[PW91] MgSnN₂ (space group R3̄m): density of states within about 0.2 eV of the Fermi level = 0.202 states/eV per atom, mean Fermi velocity = 2.463 10⁵ m/s
[PBEsol] CrGe₂S₃ (space group Immm), ε_[001] = -2.4%, uniaxial: density of states within about 0.2 eV of the Fermi level = 0.261 states/eV per atom, spin polarisation near the Fermi level = 99.40 %, largest spin moment on one atom = 3.505 μB, energy relative to the unstrained cell = 2.777 meV/atom, uniaxial stress, positive in tension = -1.993 GPa
[r²SCAN] AlNbCSi (space group R3m): density of states within about 0.2 eV of the Fermi level = 0.271 states/eV per atom, mean Fermi velocity = 6.099 10⁵ m/s
[MACE-MPA-0 (machine-learned potential)] Cd6SSe4Te (space group P3m1): bulk modulus = 39 GPa
[PBE] ZrCr₄Si₂ (space group P4₂/mnm): lattice constant a = 6.860 Å, lattice constant c = 4.030 Å
[r²SCAN] Ti₃ZrNb₂N₆ (space group P3m1): density = 6.744 g/cm³, mean distance to the nearest neighbour = 2.156 Å, lattice constant a = 3.074 Å, lattice constant c = 15.18 Å, mean distance from the Ti site to its 6 nearest neighbours = 2.137 Å
[PBEsol] Mo₃Ir₃Ge₂Si (space group P6̄): formation energy = -0.25 eV/atom
[PBEsol] TiNbSi₂ (space group Immm), ε_[010] = -3.6%, uniaxial: lowest optical phonon at the zone centre (negative if imaginary) = 96.85 cm⁻¹
[PBEsol] Li₄TeSeO₈ (space group Amm2), +1.5% (001) biaxial strain: lattice constant a = 6.368 Å, lattice constant b = 5.927 Å, lattice constant c = 8.630 Å, density = 3.695 g/cm³, mean distance to the nearest neighbour = 1.813 Å, shortest distance from Se to its first shell of neighbours = 1.666 Å
[PW91] ZrSeTe, sheet (remark: doubtful): ionization potential = 5.71 eV
[PBEsol] L12 PdAu3 (space group Pm-3m): lattice constant a = 4.028 Å, density = 17.72 g/cm³, mean distance to the nearest neighbour = 2.848 Å, shortest distance from Pd to its first shell of neighbours = 2.848 Å, longest distance from Pd to its first shell of neighbours = 2.848 Å
[PBE] SrZnO2 (space group P3m1), at 0.5 GPa: volume = 17.0 Å³/atom [measured: SrZnO2 (Pnma) at ambient pressure: volume = 13.90 Å³/atom (diffraction)]
[EAM (force field)] MoW3 (space group Fm-3m), +1% biaxial strain in the (001) plane: volume = 16.1 Å³/atom
[LDA] Pb₂YNbO₆ (space group Fm3̄m) (remark: without LO-TO splitting): highest zone-center phonon = 862 cm-1
[MACE-MPA-0 (machine-learned potential)] Ta₃W₂Ru₅ (space group P2/m), -1% (001) biaxial strain: volume = 15.5 Å³/atom
[MACE-MPA-0 (machine-learned potential)] Zr₅Te₂Se₂ (space group C2/m), +2% (100) biaxial strain: volume = 24.5 Å³/atom
[rev-vdW-DF2] AlSb₂PTe₅ (space group P3̄m1), ordered, space group P3̄m1, 33% unlike pairs: formation energy = -0.04 eV/atom
[PW91] Fe₅Co₃Ni₂ (space group Cmmm), +2% (001) biaxial strain: calculated band gap = 0.00 eV
[PET-MAD-S 1.6 (machine-learned potential)] VNbC₂ (space group P4/mmm): volume = 10.3 Å³/atom
[PBE] SrCeO3 (space group P3m1), -4.5% biaxial strain in the (0001) plane: energy relative to the unstrained cell = 51.84 meV/atom, mean in-plane stress, positive in tension = -12.26 GPa
[B3LYP] diamond cubic Si (space group Fd-3m): calculated smallest direct gap = 3.959 eV [measured: smallest direct gap = 3.43 eV (0 K, at zone centre)]
[PET-OMAD-S (machine-learned potential)] SrHfC₃N₆ (space group R3): lowest optical phonon at the zone centre (negative if imaginary) = 87.51 cm⁻¹
[rev-vdW-DF2] WBiBr (space group P-6m2) (remark: doubtful: it includes the strain energy of another functional's geometry): formation energy = 0.52 eV/atom
[MACE-MPA-0 (machine-learned potential)] B2 TiCu (space group Pm3̄m): shear modulus (Hill average) = 24.17 GPa, Young's modulus (Hill average) = 67.69 GPa, elastic constant C11 = 115.1 GPa, elastic constant C12 = 112.6 GPa, elastic constant C44 = 74.54 GPa [measured: TiCu (amorphous): Young's modulus = 98.6 GPa]